Simulation summary

compound; space group; system; functional; remark; result; experiment
Ti2NbN3; Immm; biaxially strained by +2% in the (100) plane; GGA-PBE; -; "lattice constant a 2.998 Å; lattice constant b 4.399 Å; lattice constant c 9.353 Å; density 6.210 g/cm³; mean distance to the nearest neighbour 2.141 Å; shortest distance from N to its first shell of neighbours 2.125 Å"; -
AlB2-type HfB2; P6/mmm; -; PW91; -; lowest optical phonon at the zone centre (negative if imaginary) 434.2 cm⁻¹; -
PtSe2; -; 2D form, under an in-plane biaxial strain of +2.4%; GGA-PBE; -; theoretical smallest direct gap 1.268 eV; -
BaZr2O5; C2/m; -; SevenNet-0+D3(BJ) (machine-learned potential); -; lowest optical phonon at the zone centre (negative if imaginary) 20.49 cm⁻¹; -
cassiterite (SnO2); -; +0.75% uniaxial deformation along [100]; rigid-ion Morse (force field); -; volume 12.0 Å³ per atom; unstrained SnO2 (P42/mnm): volume = 11.92 Å³/atom (diffraction)
NdFe3B4; Pm; -; GGA-PBE; -; volume 10.5 Å³ per atom; -
TiS2; P-3m1; +0.75% uniaxial deformation along [11-20]; PBE+D3(BJ); -; mean transverse strain -0.134 %; -
MnRh2Ti; Fm-3m; -; vdW-DF-C09; -; "density of states within about 0.2 eV of the Fermi level 0.337 states/eV per atom; spin polarisation near the Fermi level -18.17 %; largest spin moment on one atom 3.627 μB"; -
HfRhGe; P-62m; -; r²SCAN; -; density of states within about 0.2 eV of the Fermi level 0.573 states/eV per atom; -
K2MgO2; Immm; -; GGA-PBEsol; -; theoretical smallest direct gap 1.137 eV; -
Au2SrSnO4; P-3m1; -; MACE-MPA-0 (machine-learned potential); -; "elastic constant C44 12.83 GPa; Poisson's ratio (Hill average) 0.359; longitudinal speed of sound in a polycrystal 3.236 km/s; transverse speed of sound in a polycrystal 1.518 km/s; elastic Debye temperature 195.0 K"; -
GaScBN3; P3m1; fixed GaAlBN3 cell; r²SCAN; -; mean electron mass 0.86 electron masses; -
CrN; P-6m2; -; PET-OMat-S (machine-learned potential); -; volume 8.1 Å³ per atom; CrN (Fm-3m): volume = 8.92 Å³/atom (diffraction)
RePt9; P-6m2; at 12 GPa; LDA; -; "lattice constant a 2.698 Å; lattice constant c 22.50 Å; density 22.73 g/cm³; mean distance to the nearest neighbour 2.678 Å; shortest distance from Pt to its first shell of neighbours 2.629 Å; longest distance from Pt to its first shell of neighbours 2.771 Å"; -
PbB2GeO6; R-3; -1.5% biaxial (0001) strain at constant perpendicular cell length; GGA-PBE; -; "mean distance to the nearest neighbour 1.549 Å; shortest distance from B to its first shell of neighbours 1.380 Å; longest distance from B to its first shell of neighbours 1.380 Å"; -
ordered Mo0.375W0.625N; C2/m; -2.4% uniaxial deformation along [001]; GGA-PBE; -; volume 10.1 Å³ per atom; -
MgCaCl4; P2/m; -; PBE+D3(BJ); -; "lowest optical phonon at the zone centre (negative if imaginary) 74.54 cm⁻¹; mean electronic relative permittivity 2.850; long-wavelength refractive index (mean over directions) 1.688"; -
CaSrZr2O6; P4/mmm; -; MACE-MPA-0+D3(BJ) (machine-learned potential); -; volume 14.4 Å³ per atom; -
CaCuSnO4; I4mm; -; SevenNet-l3i5 (machine-learned potential); -; lowest optical phonon at the zone centre (negative if imaginary) -111.9 cm⁻¹; -
Ga3P2N; Cc; -2.4% uniaxial deformation along [010]; HSE06@PBE; -; theoretical smallest direct gap 1.815 eV; -
InGaSSe; -; sheet, -0.75% biaxial strain in its plane; GGA-PBE; -; "energy relative to the unstrained cell 1.113 meV/atom; mean in-plane stress, positive in tension -0.598 N/m"; -
zinc-blende CdSe; F-43m; -; PET-OMAD-S (machine-learned potential); -; "shear modulus (Hill average) 14.28 GPa; Young's modulus (Hill average) 39.20 GPa; elastic constant C11 61.79 GPa; elastic constant C12 45.74 GPa; elastic constant C44 21.01 GPa; Poisson's ratio (Hill average) 0.372"; "CdSe (F-43m): Young's modulus = 53 GPa (film, on GaSb (211)B substrate, nanoindentation); CdSe (P63mc): shear modulus = 15.29 GPa (polycrystal, 295 K, from pulse-echo speeds of sound), Poisson's ratio = 0.37"
PdNiAg2; Pmmm; biaxially strained by +0.8% in the (010) plane; GGA-PBEsol; -; volume 14.7 Å³ per atom; -
TaMoN2; P3m1; -; GGA-PBE; -; "density 12.03 g/cm³; mean distance to the nearest neighbour 2.195 Å; lattice constant a 2.901 Å; lattice constant c 11.56 Å; mean distance from the Ta site to its 6 nearest neighbours 2.230 Å"; -
ordered GaAs0.8Sb0.2; R3m; biaxially strained by -2% in the (10-10) plane; GFN1-xTB (tight binding); -; "energy relative to the unstrained cell 6.646 meV/atom; mean in-plane stress, positive in tension -2.191 GPa"; -
ZnB2CGe; Pmn21; -; GGA-PBEsol; -; "density 4.601 g/cm³; mean distance to the nearest neighbour 1.863 Å; lattice constant a 2.802 Å; lattice constant b 9.646 Å; lattice constant c 4.583 Å; mean distance from the Zn site to its 9 nearest neighbours 2.407 Å"; -
ordered InSb0.25As0.75; P-43m; -; GGA-PBE; doubtful; "Vickers hardness (empirical estimate) 2.614 GPa; longitudinal speed of sound in a polycrystal 3.582 km/s; transverse speed of sound in a polycrystal 1.792 km/s; elastic Debye temperature 190.5 K"; -
ordered Hf0.5Ti0.5Si; Pmn21; biaxially strained by -0.75% in the (001) plane; GGA-PBE; -; volume 15.9 Å³ per atom; -
ordered SrPd2AsSb0.5P0.5; P4mm; +2.4% biaxial (100) strain at constant perpendicular cell length; GGA-PBE; -; "density of states within about 0.2 eV of the Fermi level 0.476 states/eV per atom; energy relative to the unstrained cell 13.13 meV/atom; mean in-plane stress, positive in tension 3.982 GPa"; -
WC-type NbN; P-6m2; +1% biaxial (0001) strain at constant perpendicular cell length; GGA-PBE; -; lowest optical phonon at the zone centre (negative if imaginary) 488.9 cm⁻¹; -
10H-SiC; P3m1; -; r²SCAN; -; mean electronic relative permittivity 6.612; SiC (3C, F-43m): electronic permittivity = 6.52 (index squared extrapolated to zero photon energy, refractive index extrapolation)
ordered Ge0.75Si0.25; P-6m2; -; LDA; -; volume 21.8 Å³ per atom; -